Simulation summary

## Li2CeBr4Cl2 (space group C2/m)
r2SCAN results
cell volume per atom: 28.7 Å3/atom

## NaSn2P2 (space group P-3m1)
r²SCAN+rVV10 results
cell volume per atom: 24.5 Å3/atom

## SnSb2Te4 (space group R-3m, no. 166)
r²SCAN+rVV10 results
cell volume per atom: 32.5 Å3/atom
measured: volume 31.94 Å³/atom (diffraction)

## Y4Ge2C (space group I4/mmm, no. 139)
r2SCAN results
cell volume per atom: 23.8 Å3/atom

## gamma''-NbNi3 (space group I4/mmm)
r2SCAN results
cell volume per atom: 12.1 Å3/atom
measured: volume 12.14 Å³/atom (diffraction)

## MgPdF6 (space group R-3, no. 148)
r2SCAN results
cell volume per atom: 12.0 Å3/atom
measured: volume 12.06 Å³/atom (diffraction)

## Cs2LiRhF6 (space group P-3m1, no. 164)
r²SCAN+rVV10 results
cell volume per atom: 16.6 Å3/atom

## Ba2PtCuP2 (space group Pmm2)
PBEsol results
cell volume per atom: 22.9 Å3/atom

## ordered GeTe0.5Se0.5 (space group R3m, no. 160)
r²SCAN+rVV10 results
cell volume per atom: 26.1 Å3/atom

## Nd8Ti9O24S6 (space group C2/m, no. 12)
r2SCAN results
cell volume per atom: 14.8 Å3/atom

## half-Heusler TiRhSb
r2SCAN results
cell volume per atom: 19.0 Å3/atom

## CaGeO3 wollastonite
r2SCAN results
cell volume per atom: 14.5 Å3/atom
measured: volume 14.31 Å³/atom (diffraction)

## Ca2AuPBr2 (space group P63/mmc, no. 194)
r2SCAN results
cell volume per atom: 27.5 Å3/atom

## ordered Mg0.5Zn0.5O2H2 (space group P-3m1, no. 164)
rev-vdW-DF2 results
cell volume per atom: 8.2 Å3/atom

## TaNF (space group Pmmn, no. 59)
r²SCAN+rVV10 results
cell volume per atom: 12.6 Å3/atom

## ZnWO4 (space group P2/c, no. 13)
r²SCAN+D4 results
cell volume per atom: 10.9 Å3/atom
measured: volume 11.07 Å³/atom (293 K, diffraction)